DFT results

W3AlMo2N6 (Cm), +1.5% shear strain between [001] and [010]; DFT (PBE); electronic DOS in a window of about ±0.4 eV centered on the Fermi energy: 0.323 states/eV per atom; strain energy Es: 1.511 meV per atom; tangential stress: 3.208 GPa
MnB2 (P6/mmm); DFT (PBEsol); electronic DOS in a window of about ±0.4 eV centered on the Fermi energy: 0.260 states/eV per atom; highest spin magnetic moment among all atomic sites: 2.110 μ_B; vs measured: ordered moment = 2.6 μB (powder, for Mn, neutron diffraction)
rock-salt InN; DFT (PBE) (remark: doubtful); electronic DOS in a window of about ±0.4 eV centered on the Fermi energy: 0.050 states/eV per atom
MnP-type IrSi (#62); DFT (PBEsol); electronic DOS in a window of about ±0.4 eV centered on the Fermi energy: 0.363 states/eV per atom
Nb4CN3 (#8); PBE+rVV10L; electronic DOS in a window of about ±0.4 eV centered on the Fermi energy: 0.340 states/eV per atom
zirconium iron germanide (Zr2Fe3Ge) (#194), +3% uniaxial strain along [0001]; PW91; electronic DOS in a window of about ±0.4 eV centered on the Fermi energy: 0.643 states/eV per atom; spin polarization ratio near the Fermi energy: -5.63 %; highest spin magnetic moment among all atomic sites: 1.753 μ_B
titanium vanadium nitride (Ti4V3N7) (#12), -1% uniaxial strain along [100]; DFT-LDA; electronic DOS in a window of about ±0.4 eV centered on the Fermi energy: 0.481 states/eV per atom; strain energy Es: 1.093 meV per atom; applied uniaxial stress (σ > 0 for tension): -4.295 GPa
Zr2TiSnS8 (P2/m), +1.5% uniaxial strain along [100]; DFT-LDA; electronic DOS in a window of about ±0.4 eV centered on the Fermi energy: 0.154 states/eV per atom; strain energy Es: 1.904 meV per atom; applied uniaxial stress (σ > 0 for tension): 1.909 GPa
Ge5Si6 (#15), at 6 GPa; DFT (PBEsol); electronic DOS in a window of about ±0.4 eV centered on the Fermi energy: 0.391 states/eV per atom
FeGe2 (Fmmm), +2% biaxial strain in the (110) plane, other dimensions held; DFT (PBEsol) (remark: doubtful: the run may have ended in a false, metastable or unconverged electronic or spin state); electronic DOS in a window of about ±0.4 eV centered on the Fermi energy: 0.503 states/eV per atom; highest spin magnetic moment among all atomic sites: 1.350 μ_B; vs measured: unstrained FeGe2 (I4/mcm): ordered moment = 1.2 μB (for Fe)
intermetallic Mn2CuNiIn8 (#89); DFT (PBEsol); electronic DOS in a window of about ±0.4 eV centered on the Fermi energy: 0.482 states/eV per atom; spin polarization ratio near the Fermi energy: 0.56 %; highest spin magnetic moment among all atomic sites: 2.929 μ_B
Ta2Nb2VMoN6 (#174), +3% uniaxial strain along [0001]; DFT (PBEsol) (remark: doubtful); electronic DOS in a window of about ±0.4 eV centered on the Fermi energy: 0.363 states/eV per atom
intermetallic Rh3PtNi2Al6 (#99), -1.5% biaxial strain in the (001) plane; AM05; electronic DOS in a window of about ±0.4 eV centered on the Fermi energy: 0.369 states/eV per atom; strain energy Es: 2.068 meV per atom; average of the two in-plane principal stresses (tension taken as positive): -1.882 GPa
InB2Sb3 (P-6m2); PBE+D3(BJ); electronic DOS in a window of about ±0.4 eV centered on the Fermi energy: 0.340 states/eV per atom
titanium molybdenum tin sulfide (TiMo2SnS8) (#12); r2SCAN meta-GGA; electronic DOS in a window of about ±0.4 eV centered on the Fermi energy: 0.478 states/eV per atom
intermetallic Cu6Al5 (#15); DFT-LDA; electronic DOS in a window of about ±0.4 eV centered on the Fermi energy: 0.338 states/eV per atom
HfZrTi2Ge4Si4 (#21), -0.75% uniaxial strain along [010]; DFT-LDA; electronic DOS in a window of about ±0.4 eV centered on the Fermi energy: 0.362 states/eV per atom
WMoN2 (R3), +1.2% biaxial strain in the (11-20) plane; DFT (PBEsol); electronic DOS in a window of about ±0.4 eV centered on the Fermi energy: 0.466 states/eV per atom; strain energy Es: 6.818 meV per atom; average of the two in-plane principal stresses (tension taken as positive): 9.082 GPa
spinel Mg2VO4; DFT-LDA (remark: doubtful); electronic DOS in a window of about ±0.4 eV centered on the Fermi energy: 0.378 states/eV per atom; spin polarization ratio near the Fermi energy: 97.14 %
tungsten molybdenum tantalum sulfide (WMoTa2S8) (#156); rev-vdW-DF2; electronic DOS in a window of about ±0.4 eV centered on the Fermi energy: 0.316 states/eV per atom
CdZnO2 (P4mm); DFT-LDA (remark: doubtful); electronic DOS in a window of about ±0.4 eV centered on the Fermi energy: 0.099 states/eV per atom
intermetallic YGa3 (#221); DFT (PBEsol); electronic DOS in a window of about ±0.4 eV centered on the Fermi energy: 0.367 states/eV per atom
Hf3NbO8 (Pm-3m); PBE+SOC (remark: doubtful: the average over energy may be far from the value at the Fermi level itself, and can even change the other way); electronic DOS in a window of about ±0.4 eV centered on the Fermi energy: 0.329 states/eV per atom
ordered Si0.5Ge0.25Sn0.25 (#8), -0.5% biaxial strain in the (001) plane; DFT (PBEsol); electronic DOS in a window of about ±0.4 eV centered on the Fermi energy: 0.098 states/eV per atom; strain energy Es: 0.706 meV per atom; average of the two in-plane principal stresses (tension taken as positive): -0.831 GPa